Simulation summary

mBEEF predicts that Pt2Ta(001) [No. 62] (4.3 Å thin film) has a workfunction of 4.3 eV. PBEsol gives a neutral Cu vacancy in AgCuAl6 [Fm-3m] (32-atom cell) (remark: doubtful) a density of states N(E) averaged over approximately EF ± 0.4 eV of 0.391 states/eV per atom. r2SCAN gives chlorine substituting for oxygen (5-fold site) in Ba4Ir2O9 [No. 164] (1/18 substitution) a length of lattice vector a of 5.885 Å, a c-axis length of 8.215 Å, a mean distance between the dopant and the closest atom of 2.413 Å and a change in average atomic volume of 2.661 %. HSE06 predicts that niobium substituting for zirconium in Bi2MgNi2Zr [No. 43] (1/4 substitution) has a calculated width of the largest electronic gap close to EF of 0.329 eV and a calculated gap between the highest occupied and lowest unoccupied levels of 0.000 eV. vdW-DF3-opt2 gives cadmium substituting for indium (next to 3 As and 1 Sb) in AsGaIn3Sb3 [No. 160] (1/12 substitution) a substitutional energy of 0.3 eV. LDA gives hexagonal niobium disilicide(11-20) (4.0 Å thin film) (remark: doubtful: it includes the strain energy of another functional's geometry) an E_surf of 2.4 J/m^2. As measured, PdTi (Pm-3m) has a volume of 16.08 Å³/atom (diffraction). PBEsol gives PdTi [No. 11] a mean atomic volume of 15 Å³/atom. PET-MAD-S 1.6 (machine-learned potential) predicts that the (10-10) surface of ScNb2B6 [P6/mmm] (18.6 Å film) has an E_surf of 3.5 J/m^2. HSE06 gives neutral hydrogen at an interstitial site in AsGaPt5 [No. 123] (28-atom host supercell) a density of states N(E) averaged over approximately EF ± 0.4 eV of 0.187 states/eV per atom. As measured, CdGeLi2S4 (Pmn21) has a band gap of 3.15 eV. TASK predicts that wurtzite-stannite CdGeLi2S4 has a calculated bandgap energy of 3.8 eV. r2SCAN gives a neutral vacancy on the gold sublattice (10-fold site) in Au4In2Sb [No. 11] (28-atom host supercell) an average nearest-neighbor outward relaxation at the defect site of -0.071 Å and a largest displacement magnitude among host-lattice atoms of 0.234 Å. HSE06+D3(BJ) predicts that tellurium substituting for chlorine (site 3 of 6) in FeCl3 (iron(III) chloride) [No. 1] (1/24 substitution) (remark: doubtful) has a calculated width of the largest electronic gap close to EF of 1.016 eV.